Computed values

Task: estimate the DFT-LDA result for tetragonal TiTaNbMn3 [I4/mmm, tetragonal].
Answer: N(E) within ~0.4 eV of EF 0.688 states/eV per atom and largest local spin magnetic moment μ_spin 0.004 μB

Q: What does PET-OMat-S (machine-learned potential) give for tetragonal Cs5HBr4(001) surface [I4/mmm, tetragonal] (17.6 Å thick film)?
A: The γ_surf is 0.07 J/m².

Q: What does HISS give for tetragonal Zr2TaGe2(101) surface [P4/mbm, tetragonal] (9.9 Å thick film) (remark: doubtful: it includes the strain energy of another functional's geometry)?
A: The γ_surf is 2.51 J/m².

Task: estimate the r2SCAN meta-GGA result for the (0001) surface of IrRh3Cu3 [P63/m] (8.6 Å film).
Answer: N(E) within ~0.2 eV of EF 1.116 states/eV per atom

Q: What does DFT-LDA give for P substituting for Te (site 1 of 2) in Zr3SSe3Te2 [P3m1] (1 in 8)?
A: The N(E) within ~0.4 eV of EF is 0.246 states/eV per atom.

Q: What does BEEF-vdW give for Ga_Cu in cubic SrCu3O4 [Pm-3n, cubic] (1 out of 12)?
A: The ΔE_sub is -1.75 eV.

Task: estimate the r2SCAN+D3(BJ) result for monoclinic Ag2Se3STa2O14 [Pm, monoclinic].
Answer: formation enthalpy -1.55 eV/atom

Q: What does HSE06 hybrid DFT give for trigonal LaAlWO6(11-20) surface [P312, trigonal] (5.1 Å thick film)?
A: The EA is 3.91 eV.

Task: estimate the r2SCAN meta-GGA result for a film with its surfaces parallel to the (100) planes of VGeSb (slab thickness of about 7 Å, indexed in the ordered cell, V atoms nearest the surface replaced with Ta).
Answer: workfunction 4.33 eV

Q: What does DFT (PBEsol) give for orthorhombic MnAu5Cu6(001) surface [Immm, orthorhombic] (17.8 Å thick film)?
A: The workfunction is 4.87 eV.

Task: estimate the r2SCAN meta-GGA result for a neutral Sc vacancy (site 3 of 5) in YSc5AlN7 [Cm] (42-atom cell).
Answer: average outward movement of the atoms coordinating the defect site 0.138 angstrom and max. displacement of host atoms 0.204 angstrom

Task: estimate the DFT (PBEsol) result for the (010) surface of Ta2Pd [Fmmm] (12.8 Å film).
Answer: N(E) within ~0.2 eV of EF 0.833 states/eV per atom

Task: estimate the MACE-MPA-0 (machine-learned potential) result for the (001) surface plane of tetragonal InAs (indium(III) arsenide) [P4_2/mnm, tetragonal] (8.6 Å thick film).
Answer: γ_surf 0.46 J/m²
Experiment gives InAs (F-43m) a surface energy of 0.43 J/m² (single crystal, (110) face, indentation).

Task: estimate the r2SCAN+D3(BJ) result for the (100) surface of LaAu2GaSi [P4/nmm] (8.7 Å film).
Answer: theoretical band-gap energy 0.00 eV

Q: What does DFT (PBEsol) give for monoclinic Co2PtNi2(001) surface [C2/m, monoclinic] (4.0 Å thick film)?
A: The total magnetic moment per atom is 1.19 Bohr magnetons per atom.

Q: What does HSEsol+SOC give for a two-dimensional structure of rhombohedral Sr2TeBr2 [R-3m, rhombohedral] (2 monolayers)?
A: The EA is 2.76 eV.

Task: estimate the SevenNet-l3i5 (machine-learned potential) result for TiCoSn [Pnma].
Answer: volume 16.8 Å3/atom
Experimentally, TiCoSn (F-43m) has a volume of 18.08 Å³/atom (diffraction).

Q: What does r2SCAN+rVV10 give for hexagonal CrRh2(0001) surface [P6_3/mmc, hexagonal] (6.4 Å thick film)?
A: The γ_surf is 1.89 J/m².

Task: estimate the r2SCAN meta-GGA result for Zr2Ni4AlSb [C2/m].
Answer: volume 15.2 Å3/atom

Task: estimate the PBEsol+SOC result for neutral V_Al (site 5 of 7) in rhombohedral Al7P3As4 [R3m, rhombohedral] (supercell size: 42 atoms) (remark: doubtful: the moment doesn't fit the electron count, so bands are partly filled on this k-mesh).
Answer: total magnetization of the cell 1.496 μB, largest local spin magnetic moment μ_spin 0.218 μB and magnitude of the largest atomic orbital magnetic moment 0.001 μB

Task: estimate the r2SCAN meta-GGA result for the (10-11) surface plane of trigonal Ti2N (dititanium nitride) [P-31m, trigonal] (9.7 Å thick film).
Answer: N(E) within ~0.2 eV of EF 0.841 states/eV per atom

Task: estimate the DFT-LDA result for SnAt2 [C2/m].
Answer: hole effective mass (harmonic mean over directions) 0.330 m_e

Q: What does DFT (PBEsol) give for the (100) surface of GdCr2Si2 [I4/mmm] (5.7 Å film) (remark: doubtful: the cells may be in different spin or electronic states, so their differences needn't come from the stated change)?
A: The γ_surf is 2.11 J/m².

Q: What does DFT (PBEsol) give for monoclinic ordered PbS0.25Se0.5Te0.25 [C2/m, monoclinic]?
A: The volume is 28.9 Å3/atom.